DFT results

PBEsol predicts that vacancy-ordered double perovskite Rb2PtCl6 [Fm-3m] has a lowest ω_opt(Γ) (< 0 if imaginary) of 48.47 cm^-1, a ⟨ε_∞⟩ of 3.355, a static refractive index n(0) averaged over directions of 1.832 and a signed birefringence (n_ε − n_ω) of 0.000. When it is measured, the refractive index is 1.817 (powder, at 589 nm, grain immersion in white light).